SrAg3Ga (space group I4mm, #107), at the lattice parameters of SrZn3Ga / r2SCAN / density of states N(E) averaged over approximately E_F ± 0.2 eV: 0.432 states/eV per atom
AsI2 (space group P-1, #2) / PBEsol+D3 / G_Hill: 11.83 GPa / E_VRH: 30.61 GPa / Poisson's ratio (Voigt–Reuss–Hill average): 0.293
LaCsSeTe (space group R3m) / PET-OMat-S (machine-learned potential) (remark: without LO-TO splitting) / maximum zone-center phonon frequency (no LO-TO splitting): 145 1/cm
COTe (space group R3m), at 2 GPa / HLE17 (remark: doubtful) / conduction-band effective mass: 1.20 m0
Zn4S2SeTe (space group P4/mmm) / WC / density of states N(E) averaged over approximately E_F ± 0.2 eV: 0.238 states/eV per atom
Cr5Si (space group Cmmm, #65) / SCAN / density of states N(E) averaged over approximately E_F ± 0.2 eV: 0.414 states/eV per atom
YCoNi3Sn6 (space group Cm, #8) / PBEsol+DMFT / largest paramagnetic-state d-shell local moment at long times: 0.154 μB / instantaneous d-shell moment (maximum over sites): 1.342 μB / quasiparticle mass renormalization: 1.169
Co3Pt2 (space group P-3m1, #164) / PET-OMat-S (machine-learned potential) / heat of formation: 0.1 eV/atom
Si (silicon) (space group C2/m, #12), +3.6% equibiaxial strain in (010) / PBEsol (remark: without LO-TO splitting) / maximum zone-center phonon frequency (no LO-TO splitting): 496 1/cm [expt.: unstrained Si (diamond cubic, Fd-3m): highest zone-centre phonon = 520 cm⁻¹ (single crystal, micro-Raman)]
SnV2O6 (space group C2/c, #15), at the lattice parameters of SnNb2O6 / r2SCAN / mean nearest-neighbor separation: 1.774 Å / ⟨d_NN⟩ (V site, 6-fold coordination): 1.987 Å
Na3PuO4 (space group Fmmm, #69), +3.6% equibiaxial strain in (001) / PBEsol+U+D4 / largest on-site spin moment: 2.751 μB
WMo5N3 (space group P3m1, #156), +3% biaxial strain parallel to (0001), zero out-of-plane strain / r2SCAN / mean nearest-neighbor separation: 2.181 Å / minimum first-shell coordination distance d_min of N: 2.177 Å / distance from N to its farthest first-shell neighbor: 2.202 Å
Sb2O3 (antimony(III) oxide) (space group P21/c, #14) / rev-vdW-DF2 / crystallographic density D_x: 5.593 g cm⁻³ / mean nearest-neighbor separation: 2.004 Å / a-axis lattice constant: 8.226 Å / unit-cell parameter b: 4.670 Å / unit-cell parameter c: 10.51 Å / conventional-cell β: 121.0 deg [expt.: Sb2O3 (phase not stated): density = 5.67 g/cm³ (printed as specific gravity)]
NbPtAl (space group P-62m, #189) / PBEsol / calculated band gap: 0.0 eV
TiWB2 (space group Amm2, #38) / LDA / density of states N(E) averaged over approximately E_F ± 0.2 eV: 0.215 states/eV per atom
Al4Ru5 (space group I4/mmm, #139) / PET-OMat-S (machine-learned potential) / C44: 31.11 GPa / Poisson's ratio (Voigt–Reuss–Hill average): 0.323 / longitudinal wave speed c_L in a polycrystal: 5.460 km/s / S-wave velocity of the polycrystalline material: 2.793 km/s / elastic Debye temperature θ_D: 380.8 K